Simulation summary

[vdW-DF2] rock-salt PbSe in Fm-3m (remark: negative for an imaginary frequency, so the structure is unstable in this method): TO phonon wavenumber at the Brillouin zone centre = -23.3 cm^-1; vs measured: zone-centre TO phonon = 44 cm⁻¹ (300 K)
[QSGW] ISbSe in Pnma, no. 62, structure relaxed with r2SCAN+rVV10: calculated smallest valence-to-conduction band separation at the same k-point = 2.45 eV
[BLYP] TiB in Pnma: volume = 10.9 A^3/atom; vs measured: volume = 10.67 Å³/atom (diffraction)
[LAK] D022 Al3Ti: enthalpy of formation = -0.43 eV per atom; vs measured: formation enthalpy = -142.3 kJ/mol, or -0.3687 eV/atom (γ)
[PBE0] KLuO8W2 in C2/c, no. 15: highest zone-center phonon frequency with LO-TO splitting = 968 cm^-1
[DD-RSH-CAM with spin-orbit coupling] CsCl-type ClTl, structure relaxed with r2SCAN+rVV10: calculated Eg = 2.78 eV; vs measured: band gap = 3.2 eV (cubic)
[r²SCAN+rVV10] GaMo4S8 in F-43m, no. 216: volume = 17.8 A^3/atom; vs measured: volume = 17.77 Å³/atom (diffraction)
[r²SCAN+D3] rock salt CsF: incompressibility = 27 GPa; vs measured: bulk modulus = 23.89 GPa (NaCl structure, 298 K, from single-crystal elastic constants)
[r2SCAN meta-GGA] alpha-B3BiO6: incompressibility = 52 GPa; vs measured: bulk modulus = 38 GPa (high-pressure powder XRD)
[r2SCAN meta-GGA] rock salt NY: energy of cohesion = 6.42 eV per atom; vs measured: cohesive energy = 1197 kJ/mol (heats of formation)
[vdW-DF2] CsCl-type ITl: volume = 42.9 A^3/atom; vs measured: volume = 36.99 Å³/atom (diffraction)
[rVV10] rock salt CaS in Fm-3m, no. 225: lattice constant a = 5.698 Å; vs measured: a = 5.69 Å (cubic)
[vdW-DF-cx] Mn2Sc Laves phase: volume = 13.4 A^3/atom
[vdW-DF-cx] orthorhombic AlO3Sm: enthalpy of formation = -3.48 eV per atom; vs measured: formation enthalpy = -1790 kJ/mol (perovskite, 298 K)
[LAK] α-O3Ti2: isotropic modulus of rigidity = 87.3 GPa, polycrystalline elastic modulus E = 229 GPa, ν_iso = 0.314, elastic modulus C11 = 330 GPa, elastic modulus C12 = 131 GPa, elastic modulus C13 = 166 GPa; vs measured: shear modulus = 93.92 GPa (α-Al2O3 type, 300 K, Hill average of single-crystal constants, ultrasonic pulse), Poisson's ratio = 0.302 (α-Al2O3 type, 296 K, Hill average of single-crystal constants, ultrasonic pulse)
[vdW-DF3-opt2] L12 Pd3Sn in Pm-3m, no. 221: enthalpy of formation = -0.51 eV per atom
[HSE06, corrected for spin-orbit coupling] cubic BaO3Sn: calculated Eg = 2.61 eV; vs measured: band gap = 3.1 eV (perovskite)
[HSE06 hybrid DFT] KNO3 phase II: lattice constant a = 6.568 Å, b lattice parameter = 5.443 Å, cell length c = 9.218 Å; vs measured: a = 5.41 Å (oP20, on the paper's own axes)
[OFR2] pseudo-hollandite Cr5Se8Tl: lattice constant a = 18.369 Å, b lattice parameter = 3.610 Å, cell length c = 8.835 Å, ∠(a, c) = 104.31 degrees; vs measured: a = 18.699, b = 3.594, c = 8.942 Å (diffraction, on the paper's own axes)
[DFT-LDA] Hg3Te4Tl2 in C2/c, no. 15: enthalpy of formation = -0.15 eV per atom
[r²SCAN0] hP12-B2W in P63/mmc, no. 194: enthalpy of formation = -0.33 eV per atom
[RPBE] Lu5Si3 in P63/mcm, no. 193: enthalpy of formation = -0.67 eV per atom
[r²SCAN+D3] γ-CuI in F-43m, no. 216: isotropic modulus of rigidity = 15.8 GPa, polycrystalline elastic modulus E = 42.5 GPa, ν_iso = 0.349, elastic modulus C11 = 58.8 GPa, elastic modulus C12 = 40.9 GPa, elastic modulus C13 = 40.9 GPa; vs measured: C11 = 45.1 GPa (sphalerite), C12 = 30.7 GPa (sphalerite)
[vdW-DF3-opt2] tetragonal CeO4V in I41/amd, no. 141: lattice constant a = 7.302 Å, cell length c = 6.449 Å; vs measured: a = 7.399, c = 6.496 Å (300 K, powder XRD)
[revTPSS] CdCl2-type Cl2Fe (remark: it relaxed far from the starting structure): spin moment per Fe atom = 3.52 Bohr magnetons; vs measured: ordered moment = 4.4 μB (hexagonal, for Fe, neutron diffraction)
[r2SCAN meta-GGA] Na2O in Fm-3m, no. 225: enthalpy of formation = -1.38 eV per atom; vs measured: formation enthalpy = -99.4 kcal/mol (anti-fluorite, 298 K)
[AM05] rock salt LaP in Fm-3m, no. 225: volume = 26.8 A^3/atom; vs measured: volume = 27.34 Å³/atom (diffraction)
[mTASK] Na2MnGe2Se6 in I4/mcm, on the r2SCAN+rVV10 structure: calculated smallest valence-to-conduction band separation at the same k-point = 2.33 eV
[PBE, Reuss's bound, as under hydrostatic pressure] HT-CoLiO2: incompressibility = 142 GPa; vs measured: bulk modulus = 149 GPa
[B3LYP] AlC3Ta4 MAX phase (remark: the same as without the splitting, since it is a metal in B3LYP): highest zone-center phonon frequency with LO-TO splitting = 682 cm^-1
[RPBE] diamond-cubic Ge in Fd-3m, no. 227: incompressibility = 54 GPa; vs measured: bulk modulus = 75 GPa (4-coordinated)
[revPBE+D3] monoclinic CuF2 in P21/c, no. 14: volume = 12.2 A^3/atom; vs measured: volume = 11.57 Å³/atom (diffraction)